{"compound": "cubic CuRh2O4", "system": "+1.5% uniaxial strain parallel to [110]", "method": "PET-OMat-S (machine-learned potential)", "energy relative to the unstrained cell [meV/atom]": 1.004, "uniaxial stress, positive in tension [GPa]": 1.989}
{"compound": "In3GaAs4", "space_group": "R3m", "system": "+0.8% biaxial strain parallel to (0001)", "method": "r2SCAN meta-GGA", "energy relative to the unstrained cell [meV/atom]": 1.329, "mean in-plane stress, positive in tension [GPa]": 0.973}
{"compound": "hcp Ni", "space_group": "P63/mmc", "experimental value": "Ni (Fm-3m): ordered moment 0.6 μB (for Ni, reduced to saturation at 0 K)", "method": "GGA-PBEsol", "density of states within about 0.2 eV of the Fermi level [states/eV per atom]": 1.985, "mean Fermi velocity [10⁵ m/s]": 2.135, "spin polarisation near the Fermi level [%]": -82.51, "largest spin moment on one atom [μB]": 0.590}
{"compound": "NbWO4", "space_group": "Cmmm", "method": "PET-OMAD-S (machine-learned potential)", "lowest optical phonon at the zone centre (negative if imaginary) [cm⁻¹]": 129.2}